Calculated properties

We ran GGA-PBE on ordered K0.8Na0.2Cl (space group I4/m) (remark: without LO-TO splitting) and found that its highest Γ-point phonon frequency is 160 cm⁻¹.
We ran MACE-MPA-0 (machine-learned potential) on L12 Ni3Fe (5 GPa) (remark: without LO-TO splitting) and found that its highest Γ-point phonon frequency is 285 cm⁻¹.
We ran GFN1-xTB (tight binding) on PbSi5N8 (space group Pm) (remark: without LO-TO splitting) and found that its highest Γ-point phonon frequency is 968 cm⁻¹.
We ran GGA-PBE on ordered InGa0.5Al0.5O3 (space group P-6m2) (uniaxially strained by +0.8% along [0001]) (remark: without LO-TO splitting) and found that its highest Γ-point phonon frequency is 681 cm⁻¹.
When 3C-silicon carbide (space group F-43m) (5 GPa) is calculated with PW91 (remark: without LO-TO splitting), the highest Γ-point phonon frequency is 794 cm⁻¹. When SiC (3C (zinc blende), F-43m) at ambient pressure is measured, the highest zone-centre phonon is 797.5 cm⁻¹ (292 K, FTIR reflectance).
When LaCuOSe (lanthanum copper oxyselenide) (space group P4/nmm) (biaxially strained by -0.8% in the (001) plane) is calculated with GGA-PBEsol (remark: without LO-TO splitting), the highest Γ-point phonon frequency is 447 cm⁻¹.
When TeSe (space group P4/mmm) (uniaxially strained by -2.25% along [110]) is calculated with PET-OMAD-S (machine-learned potential) (remark: without LO-TO splitting), the highest Γ-point phonon frequency is 152 cm⁻¹.
When PbSnSeTe (space group R3m) is calculated with PET-OMat-S (machine-learned potential) (remark: without LO-TO splitting), the highest Γ-point phonon frequency is 129 cm⁻¹.